At the PET-OMAD-S+D3(BJ) (machine-learned potential) level, hexagonal RbAlSiO4 [P6_3] ([11-20] axis strained uniaxially by +1.5%) shows a total energy per atom referenced to zero strain of 0.847 meV/atom and a uniaxial stress σ (positive in tension) of 1.251 GPa. At the TPSS level, rutile-type tungsten dioxide shows a theoretical band gap of 0.00 eV. According to PBE+D3(BJ), monoclinic Se3Cl2 [P2_1/c] has an atomic volume of 25.8 Å³ per atom. According to PET-MAD-S 1.6+D3(BJ) (machine-learned potential), tetragonal InAl2F9 [P4/mmm] has an E_f of -3.40 eV per atom. According to GGA-PBE, orthorhombic Dy9Mn5Cu4 [Pmmm] has an atomic volume of 21.9 Å³ per atom. According to HSE06 hybrid DFT, tetragonal HfZrSi2O8 [I-4] ([001] axis strained uniaxially by -2%) has a theoretical minimum direct band gap of 6.380 eV. At the GGA-PBE level, GaAlSb2 [Pmc21] (+5.4% shear strain between [100] and [010]) shows a frequency of the lowest Γ-point optical mode (negative values denote imaginary frequencies) of 39.99 1/cm. At the PET-MAD-S 1.6 (machine-learned potential) level, monoclinic LiAgF2 [Cm] ([100] axis strained uniaxially by -2.4%) shows a total energy per atom referenced to zero strain of 1.174 meV/atom and a uniaxial stress σ (positive in tension) of -1.301 GPa. At the HSE06 hybrid DFT level, a sheet of Sn3GeSSe2Te (with the lattice vectors of Pb3GeSSe2Te) shows a theoretical band gap of 1.41 eV. According to GGA-PBEsol, orthorhombic niobium pentoxide (Nb2O5) [Pbam] has a shear modulus (VRH average) of 19.50 GPa, a Hill-averaged Young's modulus of 44.67 GPa, a polycrystalline Poisson's ratio ν (Hill average) of 0.145, a longitudinal wave speed c_L in a polycrystal of 3.594 km/s and an isotropic aggregate V_S of 2.315 km/s. Experiment gives Nb2O5 (P2/m) a shear modulus of 58.5 GPa (polycrystal, 295 K, sonic resonance) and a Poisson's ratio of 0.32 (polycrystal, 295 K, sonic resonance). Experiment gives Nb2O5 (phase not stated) a Young's modulus of 150 GPa (ceramic, 293 K, hot pressed, approximate value). At the HSE03 level, trigonal Ga5AlAs5Bi [P3m1] shows a theoretical band gap of 0.00 eV. According to PBEsol+D3(BJ), monoclinic Cd6S3Se2Te [Cm] has a theoretical minimum direct band gap of 0.373 eV. According to DFT-LDA, tetragonal dimanganese arsenide (Mn2As) [P4/nmm] (AFM, alternating (110) planes) has a net magnetization of 0.43 μB per atom. According to GFN1-xTB (tight binding), rhombohedral Ga4Al3P7 [R3m] (-1% (0001) biaxial strain) has an atomic volume of 21.7 Å³ per atom. At the GGA-PBE level, Hf3TiO8 [I-42m] shows an atomic volume of 11.1 Å³ per atom. At the GW (G₀W₀@PBE) level, RbOH [P21/m] (-0.75% biaxial strain in the (010) plane) shows a theoretical minimum direct band gap of 5.917 eV. According to GGA-PBE, trigonal InBNSb [P3m1] has a density of states at the Fermi level of 0.169 states/eV per atom. At the GGA-PBEsol level, MgCdTe2 [P-4m2] (+1.2% uniaxial strain along [001]) shows a unit cell dimension a of 4.561 Å, a c of 6.514 Å, a ρ of 4.803 g/cm^3, an average nearest-neighbor distance of 2.795 Å, a min. Cd–1NN distance of 2.816 Å and a distance from Cd to its farthest first-shell neighbor of 2.816 Å. According to GLLB-SC, tetragonal GaInAl2N4 [P4/mmm] (pressurized to 4 GPa) (remark: doubtful) has a m_h* (harmonic average over directions) of 0.521 m_0. According to MACE-MPA-0 (machine-learned potential), a sheet of zirconium diselenide (ZrSe2) (uniaxial Δa/a_0 = +2.4%, with a the shortest lattice vector) has a frequency of the lowest Γ-point optical mode (negative values denote imaginary frequencies) of 111.2 1/cm. At the GW (G₀W₀@PBE) level, matlockite PbFCl (+3% (001) biaxial strain) shows a theoretical band gap of 4.78 eV. When unstrained PbFCl (P4/nmm) is measured, the band gap is 5.2 eV (single crystal, reflection spectroscopy). At the GGA-PBE level, fluorite magnesium fluoride [Fm-3m] shows a frequency of the lowest Γ-point optical mode (negative values denote imaginary frequencies) of 226.5 1/cm, an ε_∞ (isotropic average) of 2.144, a polarization-averaged long-wavelength refractive index of 1.464 and a double refraction (n_e − n_o) of 0.000. As measured, MgF2 (P42/mnm) has a refractive index of 1.38 (at 500 nm) and a size of the birefringence of 0.012 (single crystal, at 589.3 nm). As measured, MgF2 (rutile, P42/mnm) has an electronic permittivity of 1.91. According to WC, orthorhombic RuCo3NiSi10 [Imm2] (+3% (001) biaxial strain) has a DOS near E_F (about ±0.4 eV) of 0.380 states/eV per atom. At the PBE+U level, V3FeO4F4 [Ama2] shows a maximum local spin moment of 4.300 μ_B. According to B3LYP, SnSSe [P2/m] (+3% uniaxial strain along [001], other dimensions held) has a theoretical band gap of 1.72 eV. In experiments on SnSSe (alloy, P-3m1), the band gap is 1.59 eV (nanostructure, diffuse reflectance). At the GGA-PBE level, a sheet of Bi2Br3I3 (uniaxial ΔL/L_0 = +4.8% along the in-plane direction orthogonal to a shortest lattice vector) (remark: doubtful) shows an electron affinity (EA) of 4.17 eV. According to GGA-PBEsol, monoclinic Hf3SiO8 [C2/m] has a ρ of 8.477 g/cm^3, an average nearest-neighbor distance of 1.918 Å, a unit cell dimension a of 9.224 Å, a lattice parameter b of 6.212 Å, a c of 4.728 Å and a lattice parameter β (conventional cell) of 90.31 degrees. According to r2SCAN meta-GGA, orthorhombic Sn4Ge2HfSiO16 [Fmmm] (+2.4% shear deformation between [001] and [010]) has an average nearest-neighbor distance of 1.929 Å, a min. Ge–1NN distance of 1.886 Å and a distance from Ge to its farthest first-shell neighbor of 2.018 Å. According to PET-MAD-S 1.6 (machine-learned potential), TaW2Nb [Pmmm] has a shear modulus (VRH average) of 72.10 GPa, a Hill-averaged Young's modulus of 191.2 GPa, a polycrystalline Poisson's ratio ν (Hill average) of 0.326, a longitudinal wave speed c_L in a polycrystal of 4.211 km/s, an isotropic aggregate V_S of 2.139 km/s and a Debye temperature from elastic constants of 278.1 K. At the GGA-PBEsol level, Sn5S2Se2Te [Imm2] shows a unit cell dimension a of 4.190 Å, a lattice parameter b of 5.962 Å, a c of 20.99 Å, a ρ of 5.974 g/cm^3, an average nearest-neighbor distance of 2.899 Å and a min. Sn–1NN distance of 2.852 Å. According to PET-OMat-S (machine-learned potential), a sheet of niobium disulfide (NbS2) has a frequency of the lowest Γ-point optical mode (negative values denote imaginary frequencies) of 207.3 1/cm. At the GFN1-xTB (tight binding) level, HfTi4N5 [Immm] (+1.2% shear strain between [010] and [001]) shows a total energy per atom referenced to zero strain of 0.419 meV/atom and a shearing stress (τ) of 1.194 GPa.